First-principles data

Sc2Y2Si3 (P-6m2, no. 187), Sb_Si defect (8-fold site), 1-in-12 replacement
functional: PBEsol
cell length a: 4.635 Å
c: 9.532 Å
average distance from the dopant site to its 8 nearest neighbors: 3.088 Å
relative change in volume per atom: 3.070 %

Co3Fe3Mn2 (R-3m, no. 166)
functional: MEAM (force field)
B_0: 195 GPa

(110)-oriented AlZn2Mn3 surface (P4/mmm, no. 123), 3.9 Å thick layer
functional: PBE
DOS near E_F (about ±0.2 eV): 0.878 states/eV per atom
near-E_F spin polarization: -55.99 %
largest single-site spin moment (m_max): 3.721 μ_B

Sc2Te3 (R-3m), sheet, 1 layer
functional: HSE06
electron affinity χ: 4.5 eV

Sc2Sr2CAs2 (P-6m2, no. 187), N_C defect, 1-in-4 replacement
functional: r2SCAN
ΔE_sub: -2.7 eV

GeSb2Te4 (R-3m), (10-11) surface, 7.6 Å film
functional: LDA
DOS near E_F (about ±0.2 eV): 0.537 states/eV per atom

α-SnO (P4/nmm, no. 129), ultrathin sheet, 1-layer slab
functional: PBE+D3(BJ)
theoretical band gap E_g: 3.0 eV
experimental value: SnO (P4/nmm): optical gap 4.2 eV (nanostructure, 1 layer, electron energy-loss onset)

chalcopyrite AlAgTe2, Hg_Ag defect, doped with 12.5% mercury
functional: r2SCAN
remark: doubtful: the moment doesn't fit the electron count, so bands are partly filled on this k-mesh
theoretical width of the largest electronic gap close to E_F: 0.973 eV
theoretical highest occupied to lowest unoccupied eigenvalue gap: 0.000 eV
experimental value: undoped AlAgTe2 (chalcopyrite, I-42d): band gap 2.27 eV (direct)